Computed values

a (0001)-oriented alpha-quartz germanium oxide surface (space group #154) (9.5 Å thick layer) was studied in r2SCAN+D3(BJ), where its electron affinity equals 4.68 eV.
A sheet of Sn3PtSe8 (space group C2/m) (1 layer) was studied in PBE0@PBE, where its computed band gap equals 2.22 eV.
Li₄TeSeO₈ (space group #38) was studied in DFT (r2SCAN), where its energy of mixing from Li2SeO4 and Li2TeO4 in the Cmcm structure equals 6.815 meV/atom.
Within DFT (r2SCAN), Ti replacing Ta in Ta₂Nb₃N₅ (space group #187) (substitution level 1/8) (remark: doubtful) is found to have a density of states within about 0.4 eV of the Fermi level of 0.142 states/eV per atom.
Within PBE0@PBE, 4H-lead diiodide is found to have a computed smallest direct gap of 3.615 eV. In the lab, PbI2 (P63mc) shows a band gap of 2.39 eV (film, differential reflectance).
a (110)-oriented alpha-caesium chloride surface (11.5 Å thick layer) was studied in PBE+D3(BJ) (remark: doubtful: it includes the strain energy of another functional's geometry), where its surface energy equals 0.25 J/m².
Within PET-OMat-S (machine-learned potential), InGaAl₄B₂P₈ (space group #6) is found to have a shear modulus (Hill average) of 52.14 GPa, a Young's modulus (Hill average) of 130.8 GPa, a highest zone-centre vibration of the computed cell of 656.4 cm⁻¹, an energy of mixing from GaAl2BP4 and InAl2BP4 in the Pm structure of -10.54 meV/atom, a Poisson's ratio (Hill average) of 0.254 and a Vickers hardness (empirical estimate) of 7.874 GPa.
Within DFT (PBEsol), a (110)-oriented Fe₅Co₂ surface (space group #12) (3.8 Å thick layer) is found to have a magnetic moment of 2.51 μB per atom.
Within EAM (force field), bcc vanadium metal is found to have a volume of 13.9 Å³ per atom. Measurements on V (Im-3m) find a volume of 13.86 Å³/atom (diffraction).
Within DFT (r2SCAN), ZnTe (space group F-43m) is found to have a volume of 28.3 Å³ per atom. Experimentally, it has a volume of 28.22 Å³/atom (diffraction).
a (001)-oriented yttrium orthoniobate surface (space group #13) (5.3 Å thick layer) was studied in DFT-LDA (remark: doubtful: it includes the strain energy of another functional's geometry), where its surface energy equals 1.30 J/m².
Within DFT (PBE), a neutral vacancy on the Mo sublattice (site 2 of 2) in WMoN₂ (space group #156) (32-atom simulation cell) is found to have a mean outward shift of the defect site's first shell of neighbours of 0.000 Å and a largest shift of a host atom of 0.108 Å.